DFT results

We ran SOGGA on the (1 0 0) surface plane of ZnCuPt2 [I4/mmm] (4.0 Å slab) and found that its density of states within about 0.2 eV of the Fermi level is 0.662 states/eV per atom.
When hexagonal-diamond Ge [P63/mmc] is calculated with DFT-HSE06, the calculated widest gap near the Fermi level is 0.491 eV and the calculated gap between filled and empty levels is 0.491 eV.
We ran DFT-r2SCAN on the (0 0 1) surface plane of MoGe2O6 [C2/c] (7.9 Å slab) and found that its work function is 5.59 eV.
We ran mBJ on Sc_Lu in RuLuNaH6 [F-43m] (sublattice concentration 1/4) and found that its calculated widest gap near the Fermi level is 3.157 eV and its calculated gap between filled and empty levels is 3.157 eV.
When a neutral Ge interstitial in CaPdRuGe2 [I-4m2] (25-atom cell, from the pure elements) is calculated with DFT-HSE06 (remark: doubtful: it includes the strain energy of another functional's geometry), the formation energy is 3.72 eV.
We ran DFT-HSE06 on the (11-20) surface plane of Pb4MgS2Se3 [R3m] (6.2 Å slab) (remark: doubtful: the cells may differ in a second way, such as a distortion that only some of them made, so their differences needn't come from the stated change) and found that its surface energy is 0.46 J/m².
We ran DFT-HSE06 on vanadium on the tantalum site (site 1 of 2) in TaCuO3 [C2/m] (doped with 12.5% vanadium) and found that its calculated widest gap near the Fermi level is 1.941 eV and its calculated gap between filled and empty levels is 1.941 eV. Experiment gives undoped TaCuO3 (R-3c) a band gap of 2.23 eV (powder, diffuse reflectance).
We ran DFT-HSE06 on a neutral Si vacancy in Ge11Si [Pm] (48-atom cell, Si-rich) (remark: doubtful: it includes the strain energy of another functional's geometry) and found that its formation energy is 3.25 eV.
We ran SCAN+rVV10 on a neutral Hf vacancy in HfFe4Al [F-43m] (24-atom cell) and found that its density of states within about 0.4 eV of the Fermi level is 0.732 states/eV per atom, its spin polarisation near the Fermi level is -19.25 %, its net spin moment of the cell is 30.03 μB and its largest spin moment on one atom is 2.064 μB.
When the (0 0 1) surface plane of TaCa2Na3O6 [Fddd] (4.9 Å slab) is calculated with DFT-r2SCAN, the surface energy is 1.16 J/m².
We ran DFT-HSE06 on Bi substituting for Sn in CdGa2SnO6 [C2/c] (1 in 4) (remark: doubtful) and found that its calculated widest gap near the Fermi level is 1.132 eV.
We ran HISS on the (1 1 0) surface plane of Pt3Rh2 [I4/mmm] (7.7 Å slab) and found that its work function is 5.61 eV.
We ran DFT-PBEsol on the (1 1 0) surface plane of AlV8Ge2 [C2/m] (7.9 Å slab) and found that its surface energy is 2.80 J/m².
We ran DFT-PBEsol on Sn_Bi (q = 0) (site 1 of 2) in Bi3SnIn12 [P4/mmm] (32 atoms per supercell, pure elements as reference) and found that its formation energy is -0.04 eV.
When the (11-20) surface of TaMo6 [R-3] (5.9 Å film) is calculated with DFT-HSE06, the work function is 4.23 eV.
When a (101) film of SrNi2Ga2 (about 12 Å thick (on the ordered crystal's own axes), with In for the outermost Ga) is calculated with DFT-HSE06 (remark: doubtful), the density of states within about 0.2 eV of the Fermi level is 0.378 states/eV per atom.
We ran r²SCAN+SOC on Ag_Ti (site 2 of 3) in Ti6HfSiC4 [P-6m2] (sublattice concentration 1/24) (remark: doubtful: it includes the strain energy of another functional's geometry) and found that its substitution energy is 3.17 eV.
We ran DFT-HSE06 on the (0 0 1) surface plane of VTiGe [I4/mmm] (6.9 Å slab) and found that its density of states within about 0.2 eV of the Fermi level is 0.570 states/eV per atom.
When Ni2WTiHf2Si6 [Cm] is calculated with DFT-r2SCAN, the density of states within about 0.4 eV of the Fermi level is 0.523 states/eV per atom and the energy of mixing from HfTiNiSi3 and HfWNiSi3 in the Amm2 structure is -9.314 meV/atom.
When the (1 1 0) surface plane of AuNbZr2 [P4/mmm] (9.7 Å slab) is calculated with r²SCAN+SOC, the calculated band gap is 0.00 eV.
We ran DFT-HSE06 on the (1 0 0) surface plane of CoIr2 [C2/m] (14.0 Å slab) and found that its calculated band gap is 0.00 eV.
We ran DFT-HSE06 on the (1 0 0) surface plane of SnGe2 [Imma] (8.4-Å-thick slab passivated with hydrogen) and found that its calculated smallest direct gap is 1.529 eV.
When Zn_Cu (q = 0) in kapellasite (H6Cu3ZnO6Cl2) (36 atoms per supercell) is calculated with vdW-DF2, the net spin moment of the cell is 4.995 μB and the largest spin moment on one atom is 0.625 μB.
When vanadium on the tin site in 2H-SnS2 [P-3m1] (sublattice concentration 1/9) is calculated with optB88-vdW (remark: doubtful: it includes the strain energy of another functional's geometry), the substitution energy is -0.92 eV.
We ran DFT-PBEsol on YScSn [P4/nmm] and found that its calculated band gap is 0.00 eV.
When V2Ta5C7 [R-3m] is calculated with r²SCAN+SOC, the density of states within about 0.4 eV of the Fermi level is 0.368 states/eV per atom.
When F substituting for O in MgMnC2O6 [R-3] (1 in 18) is calculated with DFT-PBEsol, the net spin moment of the cell is 14 μB and the largest spin moment on one atom is 4.322 μB.
We ran HSE12s on the (1 1 0) surface plane of Cu3Ag2F8 [C2/m] (10.2 Å slab) and found that its ionization energy is 8.38 eV.
We ran DFT-r2SCAN on V_C (q = 0) (next to 1 C) in Si2C [P2/m] (24 atoms per supercell) and found that its largest shift of a host atom is 0.302 Å.
When anti-K2NiF4-type K4OBr2 is calculated with DFT-r2SCAN, the lattice constant a is 5.146 Å and the lattice constant c is 16.52 Å. Measurements on it find a = 5.145, c = 16.527 Å (anti-K2NiF4 type).
When V_Sb (q = 0) (site 4 of 4) in AlGa4InSb6 [Cm] (36 atoms per supercell) is calculated with DFT-r2SCAN, the mean outward shift of the defect site's first shell of neighbours is -0.349 Å and the largest shift of a host atom is 1.179 Å.
When the (100) surface of YNbSn [P4/nmm] (6.2 Å film) is calculated with HISS (remark: doubtful: it includes the strain energy of another functional's geometry), the surface energy is 1.70 J/m².